C12H11NO2 (P-1): calculated and measured properties

Volume. Calculations give 9.189 Å³/atom with HSE06+D3(BJ), 9.33 Å³/atom with r²SCAN+rVV10, 8.499 Å³/atom with PBEsol+D3 and 8.93 Å³/atom with PET-OMat-S+D3(BJ) (machine-learned potential). Measurements give 9.49 Å³/atom (293 K, diffraction).